Computed values

* Mg$_2$Zr$_2$Zn in I4/mmm: WC volume 20.0 Å³/atom
* Ba$_2$CaB$_2$Se$_4$S$_2$ in P$\bar{1}$: SevenNet-0+D3(BJ) (machine-learned potential) volume 25.9 Å³/atom
* Sc$_4$SiSe$_3$ in I4/mmm, -1% strain applied along the [100] axis: PET-OMAD-S (machine-learned potential) volume 19.5 Å³/atom
* In$_2$PSb in R3m: DFT-LDA volume 29.2 Å³/atom
* AlBiCl$_6$ in P312: rVV10 volume 27.5 Å³/atom; vs lab value: AlBiCl6 (P21/c): volume = 29.79 Å³/atom (diffraction)
* TiZr$_2$V in F$\bar{4}$3m: MACE-MPA-0 (machine-learned potential) volume 19.1 Å³/atom
* Cu2Sb-type MnAlGe in P4/nmm, 10 GPa: HSE06 hybrid DFT (remark: doubtful) volume 14.7 Å³/atom; vs lab value: MnAlGe (P4/nmm) at ambient pressure: volume = 15.15 Å³/atom (diffraction)
* BaIrGeO$_6$ in P312: HSE06 hybrid DFT (remark: not the ground state) volume 14.5 Å³/atom
* VRuPtAu in Pmmm, ε$_{biax}$ = +3% in the (100) plane: r2SCAN+D3(BJ)-ATM (remark: doubtful) volume 15.2 Å³/atom
* SbAs$_3$O$_4$F$_4$ in P1: r2SCAN+D3(BJ) volume 16.6 Å³/atom
* Cd4SSe3 in R3m, +1% biaxial strain in the (0001) plane: HISS volume 27.9 Å³/atom
* Ge$_3$Sn in P3m1: optB88-vdW volume 27.2 Å³/atom
* Ca$_3$Y in Pm$\bar{3}$m: GGA-PBEsol volume 37.8 Å³/atom
* NaKInGaF$_6$ in F$\bar{4}$3m: r2SCAN meta-GGA volume 14.3 Å³/atom
* Au$_2$CdPbS$_2$Se$_2$ in Fmm2: PET-OMAD-S (machine-learned potential) volume 26.1 Å³/atom
* 3R-MoS$_2$, +1.5% strain applied along the [11$\bar{2}$0] axis: GFN1-xTB (tight binding) (remark: doubtful: it relaxed to a cell whose proportions differ from the given one's by over 8%) volume 18.0 Å³/atom; vs lab value: unstrained MoS2 (R3m): volume = 17.68 Å³/atom (diffraction)